First-principles data

We ran PBEsol on L10 AuCu (P4/mmm) and found that its lowest optical phonon at the zone centre (negative if imaginary) is 152.8 cm⁻¹.

We ran SevenNet-l3i5 (machine-learned potential) on monoclinic WMo3 (P2/m) and found that its lowest optical phonon at the zone centre (negative if imaginary) is 108.8 cm⁻¹.

We ran PBEsol on NiAs-type palladium monotelluride (at a pressure of 2 GPa) and found that its lowest optical phonon at the zone centre (negative if imaginary) is 82.11 cm⁻¹, its resistivity from phonons at 300 K (in the basal plane) is 24.41 μΩ cm, its resistivity from phonons at 300 K (along c) is 16.08 μΩ cm and its electrons' mean free path at 300 K is 5.774 nm. When PdTe (NiAs-type hexagonal, P63/mmc) at ambient pressure is measured, the resistivity is 61.7 μΩ cm (single crystal, 300 K, four-probe resistivity).

We ran r2SCAN on hexagonal close-packed silver and found that its lowest optical phonon at the zone centre (negative if imaginary) is 68.30 cm⁻¹, its resistivity from phonons at 300 K (in the basal plane) is 2.015 μΩ cm, its resistivity from phonons at 300 K (along c) is 1.935 μΩ cm, its electron-phonon coupling constant λ is 0.153 and its electrons' mean free path at 300 K is 44.36 nm. Experimentally, Ag (Fm-3m) has a resistivity of 1.59 μΩ cm (DC) and an electron–phonon coupling constant of 0.11 (tunnelling). Experimentally, Ag (cubic, Fm-3m) has a resistivity of 1.59 μΩ cm (293 K).